{"formula": "Co3Ga intermetallic", "sg": "Cmcm", "case": "ferromagnetic configuration", "xc": "HSE", "remark": "doubtful: the cell isn't fully relaxed", "net magnetic moment μ [μ_B/atom]": 1.42}
{"formula": "Ni3Sb (nickel antimonide)", "sg": "P6_3/mmc", "xc": "GGA-PBEsol", "bulk elastic modulus [GPa]": 193}
{"formula": "Zr10CrW intermetallic", "sg": "P-1", "xc": "GGA-PBEsol", "atomic volume [A^3/atom]": 20.6}
{"formula": "Cs3TeO3F3", "sg": "R3", "xc": "r2SCAN+D3(BJ)", "remark": "doubtful", "harmonic average of the effective mass of holes over crystal directions [mₑ]": 7.479}
{"formula": "MgCd3STe3", "sg": "R3m", "xc": "mBJ", "harmonic average of the effective mass of holes over crystal directions [mₑ]": 0.386}
{"formula": "YAuPb intermetallic", "sg": "P6_3/mmc", "xc": "HSE12s+SOC", "density of states within about 0.2 eV of the Fermi energy [states/eV per atom]": 0.375}
{"formula": "MnCu4ZnAlGa", "sg": "P4/mmm", "case": "fixed MnCu4ZnInGa cell", "xc": "TM", "density of states within about 0.2 eV of the Fermi energy [states/eV per atom]": 0.356, "spin polarisation of the electronic states near the Fermi level [%]": -20.79, "largest local spin magnetic moment μ_spin [μB]": 3.542}
{"formula": "W4IrRh3 intermetallic", "sg": "Fmm2", "xc": "r²SCAN", "atomic volume [A^3/atom]": 14.8}
{"formula": "Sn4Si3", "sg": "R3m", "xc": "DFT-LDA", "remark": "doubtful: it includes the strain energy of another functional's geometry", "enthalpy of formation [eV per atom]": 0.17}
{"formula": "BeZnSeTe", "sg": "Pmm2", "case": "-3% biaxial strain in the (010) plane, other dimensions held", "xc": "r²SCAN", "ε(0)": 8.8}
{"formula": "LaPd4Zn intermetallic", "sg": "P-6m2", "xc": "HSE", "density of states within about 0.2 eV of the Fermi energy [states/eV per atom]": 0.249}
{"formula": "ordered InP0.5As0.5", "sg": "P3m1", "xc": "r²SCAN", "shear modulus (VRH average) [GPa]": 31.21, "Young's modulus E in the Hill approximation [GPa]": 80.25, "elastic modulus C11 [GPa]": 107.8, "elastic modulus C12 [GPa]": 45.35, "elastic modulus C13 [GPa]": 32.58}
{"formula": "WCo intermetallic", "sg": "Pmma", "xc": "r²SCAN", "density of states within about 0.4 eV of the Fermi energy [states/eV per atom]": 0.838}
{"formula": "Ni3Zn3Ga2 intermetallic", "sg": "Pmmm", "xc": "r²SCAN", "ρ [g/cc]": 8.585, "average nearest-neighbor distance ⟨d_NN⟩ [Å]": 2.511, "a-axis lattice constant [Å]": 3.795, "b lattice parameter [Å]": 3.852, "c lattice constant [Å]": 6.770, "Zn-site bond length averaged over the 12 nearest neighbours [Å]": 2.618}
{"formula": "ZnSnSe (zinc tin selenide)", "sg": "P3m1", "xc": "GGA-PBEsol", "elastic modulus C13 [GPa]": 46.45, "elastic modulus C33 [GPa]": 94.69, "elastic modulus C44 [GPa]": 31.67, "Poisson's ratio ν_H in the Hill approximation": 0.306, "longitudinal wave velocity of the polycrystalline aggregate [km s⁻¹]": 3.719, "transverse wave speed c_T in a polycrystalline solid [km s⁻¹]": 1.968}
{"formula": "RuWO4 (ruthenium tungsten oxide)", "sg": "Cmmm", "xc": "BEEF-vdW", "density of states within about 0.2 eV of the Fermi energy [states/eV per atom]": 0.489}
{"formula": "YLuC3N6", "sg": "Cm", "xc": "r²SCAN", "ρ [g/cc]": 4.668, "average nearest-neighbor distance ⟨d_NN⟩ [Å]": 1.421, "a-axis lattice constant [Å]": 14.17, "b lattice parameter [Å]": 3.727, "c lattice constant [Å]": 5.198, "angle between the a and c axes of the conventional cell [degrees]": 95.82}
{"formula": "SrY4Se5 (strontium yttrium selenide)", "sg": "R-3m", "xc": "GGA-PBEsol", "enthalpy of formation [eV per atom]": -1.89}
{"formula": "RhCoRu2Ni2", "sg": "Cm", "case": "at 16 GPa", "xc": "r²SCAN", "net magnetic moment μ [μ_B/atom]": 0.68}
{"formula": "In4AlP2Sb3", "sg": "Imm2", "case": "fixed In4AlAs2Sb3 cell", "xc": "HSE", "computed E_g^dir [eV]": 0.418}
{"formula": "Ta2Se5 (tantalum selenide)", "sg": "C2/c", "xc": "GW (G0W0 from HSE06)", "remark": "doubtful", "computed E_g^dir [eV]": 0.632}
{"formula": "Pb2CPNIBr", "sg": "Pm", "xc": "MACE-MPA-0 (machine-learned potential)", "bulk elastic modulus [GPa]": 16}
{"formula": "V5Ru3 intermetallic", "sg": "P4/mmm", "xc": "PET-OMAD-S (machine-learned potential)", "bulk elastic modulus [GPa]": 237}
{"formula": "TaNb2W3Al2 intermetallic", "sg": "C2", "xc": "GGA-PBEsol", "density of states within about 0.2 eV of the Fermi energy [states/eV per atom]": 0.970}
{"formula": "C14H4Br10", "sg": "P-1", "case": "pressurized to 2 GPa", "xc": "PET-OMat-S+D3(BJ) (machine-learned potential)", "atomic volume [A^3/atom]": 15.5, "experimental value": "C14H4Br10 (P-1) at ambient pressure: volume 17.65 Å³/atom (273 K, diffraction)"}
{"formula": "VCo3 intermetallic", "sg": "P6_3/mmc", "xc": "MS0", "density of states within about 0.4 eV of the Fermi energy [states/eV per atom]": 0.614}
{"formula": "Cu2ZnSnSeTe3", "sg": "Ama2", "xc": "r²SCAN", "atomic volume [A^3/atom]": 27.3}
{"formula": "Sr3Ta2ZrO9", "sg": "P-3m1", "xc": "rev-vdW-DF2", "density of states within about 0.4 eV of the Fermi energy [states/eV per atom]": 0.211}
{"formula": "PbCdSn4S6 (lead cadmium tin sulfide)", "sg": "P2/m", "case": "pressurized to 2 GPa", "xc": "r²SCAN", "distance from S to its farthest first-shell neighbor [Å]": 3.005, "volume change [%]": -3.261}
{"formula": "Fe3Ni7 intermetallic", "sg": "C2/m", "xc": "MEAM (force field)", "bulk elastic modulus [GPa]": 182}
{"formula": "ZrCrSb (zirconium chromium antimonide)", "sg": "Pnma", "xc": "GGA-PBEsol", "shear modulus (VRH average) [GPa]": 53.68, "Young's modulus E in the Hill approximation [GPa]": 140.6, "largest local spin magnetic moment μ_spin [μB]": 2.493, "Poisson's ratio ν_H in the Hill approximation": 0.310, "longitudinal wave velocity of the polycrystalline aggregate [km s⁻¹]": 4.984, "transverse wave speed c_T in a polycrystalline solid [km s⁻¹]": 2.617}
{"formula": "Sr2CrNbO6 (strontium chromium niobium oxide)", "sg": "C2/m", "case": "AFM, alternating (010) planes", "xc": "mTASK", "largest local spin magnetic moment μ_spin [μB]": 2.953}